First-principles data

1. Be4Se3O (space group P-43m, cubic): r2SCAN-L calculated lowest direct bandgap 2.114 eV
2. ordered Sc0.5Al0.5N (space group R-3m, rhombohedral), biaxial ε∥ = +2%, (0001) plane: r2SCAN-L calculated lowest direct bandgap 1.918 eV
3. AlPS4 (space group I-4, tetragonal), biaxial ε∥ = +1%, (001) plane: HSE06 hybrid DFT calculated lowest direct bandgap 3.820 eV
4. TiSnS4 (space group P-3m1), +1.5% biaxial strain in the (0001) plane: HSE06+D3(BJ) calculated lowest direct bandgap 1.373 eV
5. Sr2CaBN3 (space group P4/mmm, tetragonal): HLE17 calculated lowest direct bandgap 1.540 eV
6. Sb2SnSe5 (space group P1), -1.6% biaxial strain in the (001) plane: HISS calculated lowest direct bandgap 2.536 eV
7. ordered Mg0.5Zn0.5O (space group P4/mmm, tetragonal), +1% strain along [110], no Poisson relaxation: HSE06 hybrid DFT calculated lowest direct bandgap 4.556 eV; vs experiment: Mg0.5Zn0.5O (alloy, P63mc): band gap = 4.5 eV (film)
8. B4P2AsSb (space group Pmm2, orthorhombic), external pressure of 10 GPa: DD-r2SCANH calculated lowest direct bandgap 1.393 eV
9. Cs3TlF4 (space group R3m, rhombohedral), ε_biax = +2% in the (0001) plane, all other strains zero: DFT (PBEsol) calculated lowest direct bandgap 4.629 eV
10. MgPbCdZnTe4 (space group P2/m, monoclinic): TASK calculated lowest direct bandgap 1.328 eV
11. Pb3GeS3Se (space group R3m, rhombohedral): HSE06 hybrid DFT calculated lowest direct bandgap 0.782 eV
12. BiSb3S4Te2 (space group Cm, monoclinic), -2% uniaxial strain parallel to [010]: r2SCAN+D3(BJ) calculated lowest direct bandgap 0.756 eV
13. ZrSb2O6F2 (space group P-3m1, trigonal): vdW-DF-cx calculated lowest direct bandgap 1.615 eV
14. In3Al3Sb2As4 (space group P3m1, trigonal), external pressure of 1 GPa: revM11 calculated lowest direct bandgap 5.004 eV
15. CaCdZn2S4 (space group Amm2, orthorhombic), -1.5% uniaxial strain parallel to [100]: r2SCAN+D4 calculated lowest direct bandgap 2.139 eV
16. tetragonal GeS2 (space group I-42d, tetragonal): HSE06+D3(BJ) calculated lowest direct bandgap 3.930 eV